SnHgSTe (R3m) / LDA (remark: without LO-TO splitting) / maximum zone-center phonon frequency (no LO-TO splitting) 238 cm⁻¹
RuCoNi2Si8 (R3m), at 4 GPa / PBEsol / a-axis length 3.776 Å / length of lattice vector c 37.84 Å / density 5.353 g/cm^3 / mean nearest-neighbor separation 2.296 Å / minimum first-shell coordination distance d_min of Ru 2.360 Å / longest Ru bond length in the first coordination shell 2.487 Å
MnSe2 (Pa-3) / SevenNet-l3i5 (machine-learned potential) / volume per atom 19.5 Å³/atom
SiGe (Pmma), +1.2% uniaxial strain along [001] / Tersoff (force field) / volume per atom 21.4 Å³/atom
PtZrTiS6, 2D slab / HSE06 / ionization energy 6.75 eV
ZnSiO3 (Ibam), +2% biaxial strain in the (100) plane / MACE-MPA-0 (machine-learned potential) / E_strained − E_unstrained 5.495 meV per atom / mean biaxial stress (tension positive) 3.067 GPa
CdHg2S3 (Cm), -2% biaxial strain in the (100) plane / PET-MAD-S 1.6+D3(BJ) (machine-learned potential) / E_strained − E_unstrained 5.042 meV per atom / mean biaxial stress (tension positive) -1.551 GPa
Au (R-3m) / MACE-MPA-0 (machine-learned potential) / volume per atom 18.1 Å³/atom [observed: Au (Fm-3m): volume 16.96 Å³/atom (diffraction)]
Y2HfSiO7 (Cm) / r2SCAN+rVV10 / electron band mass 0.49 m_e
InAlO3 (P63/mmc), +1% biaxial strain in the (0001) plane, other dimensions held / PBEsol / mean nearest-neighbor separation 1.951 Å / minimum first-shell coordination distance d_min of In 2.188 Å / longest In bond length in the first coordination shell 2.188 Å
wurtzite InP (P63mc), +4.5% uniaxial strain along [0001], other dimensions held / PBE0 / theoretical smallest valence-to-conduction band gap at the same k-point 1.505 eV [observed: InP (P63mc): band gap 1.42 eV (nanostructure, 300 K, photoluminescence)]
WV2CrN4 (P-3m1) / revPBE / theoretical band-gap energy 0.00 eV
CdI2, 2D slab, -0.8% biaxial strain in its plane / LDA / theoretical band-gap energy 2.38 eV
Cd5Sn (R32) / PBEsol / volume per atom 21.9 Å³/atom
SnCdSSe (R3m), on the lattice of SnGeSSe / LDA / lowest zone-centre optic mode frequency (negative when imaginary) 78.47 cm⁻¹
Ag2TaNbO6 (R-3) / PBEsol (remark: doubtful: it includes the strain energy of another functional's geometry) / formation energy -1.93 eV atom⁻¹